Calculations on benitoite-type BaSi₄O₉ with DD-RSH-CAM yield a calculated largest energy gap near the Fermi level of 8.571 eV and a calculated E_LUMO − E_HOMO of 8.571 eV. With DFT-HSE06, we obtain for the point defect Si_Al (site 4 of 4) in Ga₄Al₄As₇Sb (Cm) (on 1 of 8 sublattice sites) a calculated largest energy gap near the Fermi level of 0.699 eV and a calculated E_LUMO − E_HOMO of 0.000 eV. With DD-PBE0, we obtain for In5GaP5Sb (Pmm2) a calculated largest energy gap near the Fermi level of 0.511 eV and a calculated E_LUMO − E_HOMO of 0.511 eV. Calculations on the point defect Va_Ga⁰ (site 4 of 6) in Ga₈N₇P (Cm) (32 atoms per supercell) with DFT-HSE06 yield a calculated largest energy gap near the Fermi level of 0.770 eV and a calculated E_LUMO − E_HOMO of 0.000 eV. Experiment gives undoped BiS2 (C2/m) an optical gap of 1.1 eV (at an unstated temperature, by UV-Vis-NIR spectroscopy). With HISS, we obtain for the point defect Te_S (site 4 of 4) in bismuth disulfide (C2/m) (on 1 of 24 sublattice sites) a calculated largest energy gap near the Fermi level of 1.874 eV and a calculated E_LUMO − E_HOMO of 1.874 eV. With DFT-r2SCAN, we obtain for the point defect Va_As⁰ (site 2 of 2) in In₅As₃S₃ (Pm) (33 atoms per supercell) a calculated largest energy gap near the Fermi level of 0.556 eV and a calculated E_LUMO − E_HOMO of 0.000 eV. Calculations on the point defect Bi_Sb (site 3 of 4) in In₃Al₂AsSb₄ (C2) (on 1 of 12 sublattice sites) with DFT-HSE06 yield a calculated largest energy gap near the Fermi level of 0.677 eV and a calculated E_LUMO − E_HOMO of 0.677 eV. With HISS, we obtain for AcCuTeO₆ (P312) a calculated largest energy gap near the Fermi level of 3.313 eV, a calculated E_LUMO − E_HOMO of 3.313 eV and a largest single-site spin moment (m_max) of 1.150 μB.